{"compound": "Mo₂BC (molybdenum boron carbide)", "space_group": "No. 63", "method": "DFT (LDA)", "E_form [eV/atom]": -0.34}
{"compound": "CrC₆O₆ (hexacarbonylchromium(0))", "space_group": "No. 62", "experimental value": "volume = 15.90 Å³/atom (diffraction)", "method": "optB86b-vdW", "cell volume per atom [Å3/atom]": 14.9}
{"compound": "rock salt europium sulphide", "experimental value": "formation enthalpy = -2.298 eV/atom", "method": "DFT-PBE", "E_form [eV/atom]": -2.18}
{"compound": "spinel cadmium iron oxide", "space_group": "No. 227", "method": "r2SCANh", "cell volume per atom [Å3/atom]": 11.7}